DFT results

Formula  Space group  System  experiment  Functional  Result
TlCl  Pm-3m  -  Poisson's ratio = 0.33 (CsCl type, 300 K, Hill average from single-crystal constants, ultrasonic pulse), longitudinal speed of sound = 2.276 km/s (CsCl type, 300 K, Hill average from single-crystal constants, ultrasonic pulse), transverse speed of sound = 1.159 km/s (CsCl type, 298 K, Hill average from single-crystal constants, ultrasonic pulse), Debye temperature = 125 K  DFT-PBEsol  Hill-averaged Poisson ratio 0.328; polycrystalline longitudinal elastic wave velocity v<sub>l</sub> 2.491 km/s; transverse elastic wave velocity in the polycrystal 1.262 km/s; Debye temperature Θ<sub>D</sub> from the average sound velocity 140.8 K
AlBN2  Cm  +0.8% biaxial strain in the (100) plane  -  PET-MAD-S 1.6 (machine-learned potential)  strain energy per atom 2.378 meV/atom; ⟨σ<sub>∥</sub>⟩ (tension positive) 5.258 GPa
YN (yttrium nitride)  Fm-3m  in the unit cell of ScN  -  DFT-PBE  nearest-neighbor distance averaged over all atoms 2.259 Å; mean distance d<sub>avg</sub> of the 6 nearest atoms from the Y site 2.259 Å
ZnMnS<sub>2</sub>  Cm  -  -  DFT-PBEsol  smallest first-neighbour distance of manganese 2.300 Å; largest Mn–ligand distance in the first coordination shell 2.367 Å
Cd<sub>5</sub>S<sub>2</sub>SeTe<sub>2</sub>  R3m  -  -  DFT-PBEsol  lattice parameter along the a axis 4.344 Å; lattice constant c 53.34 Å; calculated density 5.488 g/cm³; nearest-neighbor distance averaged over all atoms 2.624 Å; smallest first-neighbour distance of cadmium 2.530 Å; largest Cd–ligand distance in the first coordination shell 2.810 Å
CdCuS<sub>2</sub>  P-4m2  external pressure of 4 GPa  -  DFT-PBE  volume 20.5 A^3/atom
Ga<sub>3</sub>PAs<sub>2</sub>  Imm2  -2.25% [001] uniaxial strain  -  PET-OMAD-S (machine-learned potential)  min. optical phonon freq. at Γ (imag. as negative) 70.36 cm-1
ordered Mo<sub>0.5</sub>W<sub>0.5</sub>B<sub>4</sub>  C2/m  -  -  DFT-PBEsol  formation energy per atom -0.19 eV atom⁻¹
Ga3P2Sb  P3m1  -  -  PBE+D3(BJ)  volume 23.2 A^3/atom
In2Te5  I4/m  -  In2Te5 (C2/c): volume = 35.19 Å³/atom (diffraction)  MACE-MPA-0 (machine-learned potential)  volume 36.8 A^3/atom
GaInCuNaO<sub>4</sub>  P3m1  -  -  DFT-PBE  volume 13.6 A^3/atom
ZnCaSeTe  R3m  -  -  PET-OMat-S (machine-learned potential)  C<sub>11</sub> 50.45 GPa; C<sub>12</sub> 26.45 GPa; C<sub>13</sub> 25.26 GPa; C<sub>33</sub> 59.47 GPa; C<sub>44</sub> -2.22 GPa